First-principles data

orthorhombic PdSi, (010) in-plane biaxial strain of +1.6% | DFT (PBEsol) | lattice constant a: 5.640 Å | lattice constant b: 3.367 Å | lattice constant c: 6.181 Å | density: 7.610 g/cm³ | mean distance to the nearest neighbour: 2.447 Å | shortest distance from Pd to its first shell of neighbours: 2.447 Å; vs lab value: PdSi (Pnma): a = 5.617, b = 3.391, c = 6.153 Å (diffraction, on the paper's own axes); unstrained PdSi (MnP type, Pnma): density 7.693 g/cm³ (X-ray density)
monoclinic ZrO$_{2}$ (P2$_{1}$/c, No. 14), applied [010]–[001] shear of +3.6% | DFT (PBEsol) | computed smallest direct gap: 3.537 eV; vs lab value: unstrained ZrO2 (monoclinic, P21/c): smallest direct gap 5.3 eV (electron energy loss spectroscopy)
HfTiO4 (Cm), +1% biaxial strain in the (010) plane | MACE-MPA-0 (machine-learned potential) | volume: 13.8 Å³ per atom
orthorhombic Pb$_{2}$SnTiO$_{6}$ (Imm2, No. 44) | HSE06 hybrid DFT | computed smallest direct gap: 3.854 eV
rhombohedral Er$_{2}$Ni$_{17}$B$_{3}$ (R$\bar{3}$m, No. 166) | DFT (PBE) | formation energy: -0.18 eV per atom
orthorhombic Cs$_{2}$ZnS$_{2}$ (Ibam, No. 72), (001) in-plane biaxial strain of +4.5% | PBE+D3(BJ) | volume: 33.9 Å³ per atom
rhombohedral In$_{2}$GaAlS$_{6}$ (R3, No. 146) | HSE06@PBE | computed band gap: 1.90 eV
orthorhombic Mo$_{3}$WS$_{8}$ (Imm2, No. 44) | r²SCAN+rVV10 | computed smallest direct gap: 1.668 eV
tetragonal SnSiO$_{4}$ (P$\bar{4}$2$_{1}$m, No. 113) | rigid-ion Morse (force field) | volume: 10.1 Å³ per atom
tetragonal KCaI$_{3}$ (P4/mbm, No. 127) | DFT (PBE) | formation energy: -1.68 eV per atom
orthorhombic CdCoO$_{2}$ (Pmc2$_{1}$, No. 26) | PET-OMat-S (machine-learned potential) | shear modulus (Hill average): 25.16 GPa | Young's modulus (Hill average): 69.97 GPa
cubic Fe$_{2}$GeO$_{4}$ (Fd$\bar{3}$m, No. 227), lattice fixed to that of Co$_{2}$GeO$_{4}$ | DFT (PBEsol) | magnetic moment: 1.14 μB per atom
CuAu-I GaAlAs$_{2}$, uniaxial strain ∥ [001]: -1% | GFN1-xTB (tight binding) | lowest optical phonon at the zone centre (negative if imaginary): 57.49 cm⁻¹
tetragonal MnFeAs (P4/nmm, No. 129), (001) in-plane biaxial strain of +0.5% | DFT (PBE) | density of states within about 0.4 eV of the Fermi level: 0.746 states/eV per atom | largest spin moment on one atom: 3.104 μB; vs lab value: unstrained MnFeAs (P4/nmm): ordered moment 3.6 μB (for Mn, neutron diffraction)
Mg4CdSnO6 (P-3m1) | PET-OMat-S (machine-learned potential) | elastic constant C44: 44.89 GPa
rhombohedral Sc$_{2}$GaAlO$_{6}$ (R3, No. 146) | MACE-MPA-0 (machine-learned potential) | lowest optical phonon at the zone centre (negative if imaginary): 183.6 cm⁻¹